First-principles data

Mg₂Rh₅ZnB₂ [P4/mbm, no. 127] was studied in GGA-PBEsol, where its PBEsol orientation-averaged coefficient of linear thermal expansion α at 300 K in the full quasiharmonic approximation equals 9.8 ×10⁻⁶ K⁻¹ and its degree of compensation of positive thermal expansion by NTE modes at T = 300 K, calculated with PBEsol equals 0.0 %.
RbBiW₂O₈ [C2/c, no. 15] was studied in r2SCAN+rVV10, where its heat of formation equals -2.2 eV/atom.
Within r2SCAN+D4, Li5CuI3Br3 [P31m] is found to have a heat of formation of -1.3 eV/atom.
Rb₃TaS₄ [Pnma, no. 62] was studied in r²SCAN, where its r2SCAN-calculated ε_inf equals 3.44.
chromium(II) selenide [Cccm, no. 66] was studied in r2SCAN+rVV10, where its max. atomic moment equals 3.54 μB and its μ_0M equals 1.05 T. Experimentally, CrSe (phase not stated) has an ordered moment of 2.9 μB (for Cr, in the basal plane, only the component perpendicular to c; non-collinear umbrella structure, total moment is larger, neutron diffraction).
Within HSE, KLiZrF₆ [F4̄3m, no. 216] is found to have a computed electronic band gap of 9.1 eV.
TiBeB₄ [P6/mmm, no. 191] was studied in r²SCAN, where its heat of formation equals -0.4 eV/atom.
Zn₂NiGeO₅ [Cm, no. 8] was studied in r²SCAN, where its calculated density equals 6.19 g/cm^3, its energy above the convex hull of competing phases equals 155 meV atom⁻¹ and its E_coh per atom equals 4.35 eV/atom.
Within r2SCAN+rVV10, rubidium niobate [R3m, no. 160] is found to have a volume per atom of 14 A^3/atom. As measured, RbNbO3 (P-1) has a volume of 17.24 Å³/atom (diffraction).
Within r2SCAN+rVV10, Cs₂Bi₂GeTe₅ [R3m, no. 160] is found to have a magnetization M of 0.0 μB/atom.
Within r2SCAN+rVV10, Cs₂TlBi [Fm3̄m, no. 225] is found to have a calculated density of 6.27 g/cm^3, an energy above the convex hull of competing phases of 227 meV atom⁻¹ and an E_coh per atom of 1.84 eV/atom.
Within phonons alone in r2SCAN, at 300 K, LiYCu₂Al₂ [Cmmm, no. 65] is found to have an electron MFP at 300 K from r²SCAN of 8.1 nm.
LaCoSi [P4/nmm, no. 129] was studied in r²SCAN, where its heat of formation equals -0.6 eV/atom.
La₂Te₂S [Cmc2₁, no. 36] was studied in DD-r2SCANH with spin-orbit coupling, where its computed electronic band gap equals 2.0 eV.
LiTcO₂F₄ [P4̄2₁m, no. 113] was studied in r2SCAN+rVV10, where its heat of formation equals -2.3 eV/atom.
Within r²SCAN, EuPt₄B [P6/mmm, no. 191] is found to have a calculated density of 15.83 g/cm^3, an energy above the convex hull of competing phases of -2 meV atom⁻¹, an E_coh per atom of 5.95 eV/atom and an electronic density of states at the Fermi level N(E_F) of 0.98 per eV per atom.